DFT results

At the DFT (r2SCAN) level, Ce3AlCl3 (Pm-3m) shows an average volume per atom of 30.0 Å3/atom.
At the r2SCAN+U level, Bi3CrO6 (P21/m) shows an average volume per atom of 16.5 Å3/atom.
At the DFT (r2SCAN) level, Li5Co3O8 (R-3m) shows an average volume per atom of 7.8 Å3/atom.
According to r2SCAN+rVV10, scheelite-type lutetium orthovanadate (I41/a) has an average volume per atom of 11.2 Å3/atom. Measurements on LuVO4 (I41/amd) find a volume of 12.80 Å³/atom (298 K, diffraction).
At the DFT (r2SCAN) level, Li4Rh2PbAs (I-42d) (nonmagnetic calculation) shows an average volume per atom of 14.5 Å3/atom.
At the r2SCAN+rVV10 level, GaCrSe3 (P-3m1) shows an average volume per atom of 22.6 Å3/atom. As measured, GaCrSe3 (Pnma) has a volume of 23.41 Å³/atom (diffraction).
According to DFT (PBE), Sc2PdIn (Fm-3m) has an average volume per atom of 20.5 Å3/atom.
According to hybrid DFT (HSE06), LiCuMnS2 (P2/m) has an average volume per atom of 16.8 Å3/atom.